DFT results

## LaPtSbO6 (space group P312, trigonal)
HSE12 results
calculated band gap: 4.68 eV

## Lu2C3N6 (space group R32, rhombohedral), ε_biax = +0.75% in the (10-10) plane
AM05 results
energy relative to the unstrained cell: 0.709 meV/atom
mean in-plane stress, positive in tension: 1.227 GPa

## CuAl (space group Pm-3m), +1.6% biaxial strain in the (001) plane
hybrid DFT (HSE06) results
calculated band gap: 0.00 eV
expt.: unstrained CuAl (body-centered orthorhombic): band gap = 0 eV (metallic, no gap)

## InSbO3 (space group R3m), at 6 GPa
DFT (r2SCAN) results
lattice constant a: 5.893 Å
lattice constant c: 7.358 Å
density: 6.407 g/cm³
mean distance to the nearest neighbour: 2.008 Å
shortest distance from Sb to its first shell of neighbours: 1.995 Å
longest distance from Sb to its first shell of neighbours: 1.995 Å

## SiGe3S4Se4 (space group P1)
r²SCAN+D3(BJ)-ATM results
remark: doubtful: it includes the strain energy of another functional's geometry
energy of formation: -0.45 eV/atom

## PdPbBr6 (space group R-3m)
SevenNet-l3i5 (machine-learned potential) results
elastic constant C44: 7.17 GPa
Poisson's ratio (Hill average): 0.340
longitudinal speed of sound in a polycrystal: 2.090 km/s
transverse speed of sound in a polycrystal: 1.030 km/s
elastic Debye temperature: 104.4 K

## Ba2SnO4 (space group Pbam, orthorhombic)
DFT (r2SCAN) results
volume: 16.9 Å³/atom
expt.: Ba2SnO4 (I4/mmm): volume = 16.17 Å³/atom (diffraction)

## LaLuNb2O8 (space group I-4)
DFT (r2SCAN) results
remark: doubtful: two programs disagree under PBEsol
mean electron mass: 2.40 m_e

## Mg3Cu6AlGa2 (space group C2/m)
DFT (PBEsol) results
density: 6.225 g/cm³
mean distance to the nearest neighbour: 2.602 Å
lattice constant a: 8.638 Å
lattice constant b: 5.899 Å
lattice constant c: 6.686 Å
β of the conventional cell: 103.6 °

## HgZn2Te3 (space group P3m1, trigonal)
PET-OMAD-S (machine-learned potential) results
remark: without LO-TO splitting
top optical phonon: 184 cm-1

## ordered Hf2Ga0.5Al0.5N (space group P-6m2, hexagonal)
DFT (PBEsol) results
remark: without LO-TO splitting
top optical phonon: 548 cm-1

## TiPtSi (space group F-43m), -0.5% biaxial strain in the (001) plane
DFT (PBEsol) results
volume: 16.5 Å³/atom

## Co4CuAgAl2 (space group Cmmm, orthorhombic), ε_biax = +3% in the (001) plane
PBEsol+SOC results
net moment: 0.58 μB/atom

## Al2PbBr6 (space group R3, rhombohedral), in the unit cell of Ga2PbBr6
HSE06+D3 results
calculated smallest direct gap: 3.471 eV

## ZrPtGe (space group F-43m), -3% biaxial strain in the (001) plane
DD-r²SCANH results
calculated band gap: 1.48 eV

## ordered VS0.5Se0.5Te (space group R3m, rhombohedral), in the unit cell of Zr2SSeTe2
hybrid DFT (HSE06) results
net moment: 0.34 μB/atom

## WAgNi4 (space group F-43m, cubic)
SevenNet-0 (machine-learned potential) results
remark: without LO-TO splitting
top optical phonon: 412 cm-1

## Al6Si5 (space group R-3c)
r²SCANh results
calculated smallest direct gap: 1.481 eV

## Na3AuSe2 (space group R-3c, rhombohedral)
DD-r²SCANH results
calculated band gap: 3.71 eV

## W2SiC (space group Imm2, orthorhombic)
r²SCAN+SOC results
calculated band gap: 0.00 eV

## Te2Se (space group P63mc), at 1.5 GPa
DFT-LDA results
volume: 28.0 Å³/atom

## NaBiTi2O6 (space group Pmm2, orthorhombic)
DFT (PBEsol) results
remark: doubtful: it relaxed to a cell whose proportions differ from the given one's by over 8%
hole mass (harmonic mean over directions): 1.634 m_e
shear modulus (Hill average): 44.10 GPa
Young's modulus (Hill average): 112.9 GPa
Poisson's ratio (Hill average): 0.280
longitudinal speed of sound in a polycrystal: 4.987 km/s

## BaFe2Sb2 (space group I4/mmm)
DFT (r2SCAN) results
remark: not the ground state; doubtful: it relaxed to a cell whose proportions differ from the given one's by over 8%
lowest optical phonon at the zone centre (negative if imaginary): -47.35 cm⁻¹

## In2AlAs3 (space group P6_3mc, hexagonal)
DFT (PBEsol) results
lowest optical phonon at the zone centre (negative if imaginary): 28.84 cm⁻¹
mean lattice thermal conductivity at 300 K: 14.25 W/(m K)
lattice thermal conductivity across the c axis at 300 K: 16.13 W/(m K)
lattice thermal conductivity along the c axis at 300 K: 10.49 W/(m K)
mean lattice thermal conductivity at 300 K with a single isotope of each element: 14.27 W/(m K)